DFT results

formula & symmetry & case & method & remark & result & experimental value \\
\hline
Hg3PCl3 & P-3m1 & - & r²SCAN+rVV10 & - & total magnetic moment per atom 0.00 μ_B/atom & - \\
Si: silicon with 1 As and 1 Sb added, and 3 Si removed, in charge state −1, structure 8d05f1 & - & - & our DFT code (PBEsol) & - & relative energy (starting structure = 0) -0.83 eV & - \\
HfO2: the (−111) surface of monoclinic HfO2 with 1 O and 4 H added, structure 75f296 & - & - & our DFT code (PBEsol) & - & relative energy (starting structure = 0) -1.96 eV & - \\
SrS3 (strontium trisulfide) & P-42_1m & - & r²SCAN+rVV10 & - & E_f -1.23 eV/atom & - \\
YSCl & R-3m & - & r2SCAN & - & E_f -2.40 eV/atom & - \\
LaScAg2 & Fm-3m & - & PBE & - & density 6.76 g/cm^3; decomposition energy (negative if stable) 62 meV atom⁻¹; cohesive energy per atom 3.57 eV/atom; total DOS at the Fermi energy 0.91 per eV per atom & - \\
CsBePSe4 & I-4 & - & r²SCAN+rVV10 & - & total magnetic moment per atom 0.00 μ_B/atom & - \\
Y3Pd & Pnma & - & r2SCAN & - & maximum magnetic moment on an individual atom 0.07 Bohr magnetons; μ_0M_s 0.07 T; absolute spin polarisation at the Fermi level 7 % & - \\
LaNi2Ge2 & I4/mmm & - & r2SCAN & - & density 7.70 g/cm^3; decomposition energy (negative if stable) -39 meV atom⁻¹; cohesive energy per atom 4.90 eV/atom; total DOS at the Fermi energy 0.79 per eV per atom & - \\
LiReNiAl3 & P4mm & - & r²SCAN+rVV10 & - & density 6.86 g/cm^3; decomposition energy (negative if stable) 159 meV atom⁻¹; cohesive energy per atom 4.56 eV/atom; total DOS at the Fermi energy 0.39 per eV per atom & - \\
Ba3ScTe2Se3 & P6_3/mcm & - & r²SCAN+rVV10, from the elastic constants & - & polycrystalline P-wave velocity VP 3.29 km/s; vt (polycrystal) 1.81 km/s; θD from the elastic constants Cij 189 K & - \\
GdLuAl2O6 & Pmn2_1 & - & r2SCAN & the magnetic order is undecided & total magnetic moment per atom 0.70 μ_B/atom & - \\
beryllium-doped GaAs with a dopant concentration of 10^19.5 cm⁻³, annealed at 575 °C after growth at 900 °C, an anion share of 0.65 and a hydrogen partial pressure of 10^−0.5 bar & - & - & VASP (PBEsol) & - & log₁₀ of the hole density in cm⁻³ 19.50; acceptor depth 0.0202 eV; log₁₀(compensating charge density/cm⁻³) 15.35; common logarithm of the solubility per cubic centimeter 20.90; thermodynamic supersaturation -0.806 eV & - \\
K2NaAlP2 & Ibam & - & r²SCAN+U ΔSCF, scaled to measurement & - & lowest Eu²⁺ 4f–5d absorption energy 1.79 eV; Eu²⁺ 5d–4f emission energy 1.59 eV & - \\
B19 MoIr & - & (101)-oriented surface & PBE & - & surface energy per unit area 3.02 J m-2 & - \\
Mg4P6N12S & I-43m & - & r2SCAN & - & density 2.82 g/cm^3; decomposition energy (negative if stable) -98 meV atom⁻¹; cohesive energy per atom 4.83 eV/atom & - \\
CsRh2As2 & I4/mmm & - & PBE & - & calculated E_gap 0.00 eV & - \\
LiIr2Al & Fm-3m & - & r2SCAN & - & density 13.68 g/cm^3; cohesive energy per atom 5.44 eV/atom; total DOS at the Fermi energy 0.675 per eV per atom & - \\
diamond (C) crystal grown at a temperature of 1700 °C with 10^19.5 boron atoms per cubic centimeter & - & - & VASP (PBEsol with hybrid band edges) & - & log₁₀ of the hole density in cm⁻³ 17.32; thermodynamic supersaturation -0.178 eV & - \\
2H-copper aluminum dioxide & - & - & HSE06 & - & mean atomic volume 10.0 A^3/atom & volume 9.99 Å³/atom (diffraction) \\
BaAu & I4_1/amd & (001)-oriented surface & PBE & - & electron work function 2.13 eV & - \\
YOBr (yttrium oxide bromide) & P4/nmm & - & rev-vdW-DF2 & - & total magnetic moment per atom 0.00 μ_B/atom & - \\
4H-SiC, doped with 10^20.05 cm⁻³ Al, grown at 2100 °C with anion share 1 & - & - & HSE06 with charged-cell correction & - & acceptor depth 0.213 eV & - \\
ordered K0.5Na1.5O & C2/m & - & r2SCAN & - & total magnetic moment per atom 0.00 μ_B/atom & - \\
KCu4S3 & P4/mmm & (101)-oriented surface & PBE & - & surface energy per unit area 0.23 J m-2 & - \\
BeAl3As3I2 & C222_1 & - & HSE06+D3 & - & calculated smallest direct band-gap energy Eg,dir 2.55 eV; density 4.23 g/cm^3; decomposition energy (negative if stable) 31 meV atom⁻¹ & - \\
La2RhSi & Amm2 & - & r2SCAN & - & E_f -0.80 eV/atom & - \\
TmNiIn & P-62m & - & r2SCAN & 4f moments left out & total magnetic moment per atom 0.00 μ_B/atom & - \\
NpGe3 & P4/mmm & - & r2SCAN & - & E_f -0.36 eV/atom & - \\
C-face 3C-SiC(111) terminated with 2/3 H and 1/3 Cl & - & - & VASP (HSE06) & - & ionisation potential Ip 6.10 eV; surface electron affinity 3.85 eV & - \\
Ni4As3Se2 & R3m & - & PBEsol & - & total magnetic moment per atom 0.00 μ_B/atom & - \\
BOF (boron fluoride oxide) & Pca2_1 & (010)-oriented surface & r²SCAN+D4 & - & surface energy per unit area 0.08 J m-2 & - \\